Simulation summary

crystal  space group  system  method  remark  mean atomic volume [Å^3/atom]  lab value
Ta4AlW5  P4/mmm  +2.4% (100) biaxial strain  DFT-PBEsol  -  16.7  -
LuMn2Sn2  I4/mmm  -  DFT-HSE06  not the ground state  23.0  -
FeCo6Ga3  P21/m  +3% uniaxial strain along [100]  DFT-PBEsol  -  11.3  -
CuAuLi8  I41/a  +1% (001) biaxial strain  DFT-r2SCAN  -  16.1  -
Zr4Fe7Ge6  Im-3m  -  DFT-r2SCAN  -  15.3  -
LiAs3O8  C2/m  -3% biaxial strain in the (001) plane  DFT-PBEsol  -  11.6  -
Ba4SbTe2I  I4/mmm  -  mBEEF  -  45.5  -
SrTiP2O8  C2/c  -  SevenNet-0+D3(BJ) (machine-learned potential)  -  13.0  volume 12.90 Å³/atom (293 K, diffraction)
CdLa2MnO6  R3  R3 order with 43% unlike pairs  DFT-r2SCAN  -  13.2  -
β-CuCNS  R3m  -0.8% uniaxial strain parallel to [11-20]  DFT-HSE06  -  17.9  unstrained CuCNS (Pbca): volume 16.53 Å³/atom (diffraction)
PtPdV6Si4  Pm  -1% uniaxial strain along [010]  DFT-PBEsol  -  13.1  -
TiTa2NiSi4  Pmm2  at 1.5 GPa  PET-OMat-S (machine-learned potential)  -  14.6  -
Ga4Fe4C  I4/mmm  -  DFT-PBEsol  -  11.8  -
TaSn3S8  P-3m1  -0.5% (0001) biaxial strain  rev-vdW-DF2  -  22.0  -
Hf4AuGeC2  P-6m2  -1.5% biaxial strain in the (0001) plane  DFT-r2SCAN  -  15.8  -
Sn3Te  P4/mmm  -  DFT-PBEsol  -  29.0  -